Calculated properties

* GaCoMn2 in No. 216: LDA (remark: doubtful) net magnetic moment μ 0.51 μB/atom [expt.: net moment = 0.512 μB/atom (at 2 K, by magnetometry, on a single crystal)]
* Ta2Ti3C2N3 in P-6m2: vdW-DF-cx net magnetic moment μ 0.04 μB/atom
* TiP in No. 187: HISS net magnetic moment μ 0.47 μB/atom
* MoFeCoSi in F-43m: PBEsol net magnetic moment μ 0.66 μB/atom
* Fe3CoNi2Zn2N2 in Fmmm: r²SCAN+rVV10 net magnetic moment μ 0.90 μB/atom
* antiperovskite Co4N, +3% biaxial strain in the (111) plane, other dimensions held: AM05 net magnetic moment μ 1.27 μB/atom
* AlCoPt2 in No. 123: optPBE-vdW net magnetic moment μ 0.45 μB/atom
* VTe2 in No. 164, +2.4% shear strain between [1-100] and [0001]: r²SCAN+D3(BJ) (remark: doubtful: the cells may be in different spin or electronic states, so their differences needn't come from the stated change) net magnetic moment μ 0.43 μB/atom
* VBiTe in Pmn21: BEEF-vdW (remark: not the ground state) net magnetic moment μ 0.69 μB/atom
* Ag5Fe4 in No. 139: HSE06 (remark: doubtful: it relaxed to a cell whose proportions differ from the given one's by over 8%) net magnetic moment μ 1.43 μB/atom
* NbCoNiAl in F-43m, at 1.5 GPa: r²SCAN net magnetic moment μ 0.41 μB/atom
* RuYO3 in No. 62, +1.6% biaxial strain in the (010) plane: HSE06 net magnetic moment μ 0.20 μB/atom
* Ru4CrTa3 in No. 229, on the lattice of V3CrRu4: PBEsol net magnetic moment μ 0.44 μB/atom
* Fe2Sr3O5 in No. 71, at 6 GPa: v2-sregTM net magnetic moment μ 0.63 μB/atom
* magnetite (Fe3O4), at 15 GPa: HSE06 (remark: doubtful: the run may have ended in a false, metastable or unconverged electronic or spin state) net magnetic moment μ 2.00 μB/atom [expt.: Fe3O4 (Fd-3m) at ambient pressure: saturation moment per atom = 0.586 μB (approximate)]
* Sc2Ti3Ir in R-3m: LDA net magnetic moment μ 0.22 μB/atom